* MoSi2-type Hf$_2$Cu (space group I4/mmm), (001) in-plane biaxial strain of +0.8%: r²SCAN mean atomic volume 18.7 Å³/atom; vs measured: unstrained Hf2Cu (I4/mmm): volume = 18.64 Å³/atom (diffraction)
* Sr$_3$Nb$_2$SnO$_9$ (strontium niobium tin oxide) (space group P$\bar{3}$m1): GGA-PBEsol mean atomic volume 13.2 Å³/atom
* Cu-Ag-Au-Sn compound CuAg$_2$AuSn$_2$ (space group P$\bar{3}$m1): GGA-PBE mean atomic volume 19.7 Å³/atom
* Ta2WMo2 (space group Fmmm), +3% biaxial strain in the (001) plane: EAM (force field) mean atomic volume 17.1 Å³/atom